DFT results

## hexagonal calcium tin oxide Ca3SnO (P6_3/mmc, No. 194)
DFT (r2SCAN) results
mean atomic volume: 22.7 Å^3/atom
lab value: Ca3SnO (Pm-3m): volume = 22.59 Å³/atom (diffraction)

## orthorhombic Ca2FNOSr (Pnma, No. 62)
hybrid DFT (HSE06) results
calculated energy band gap: 1.81 eV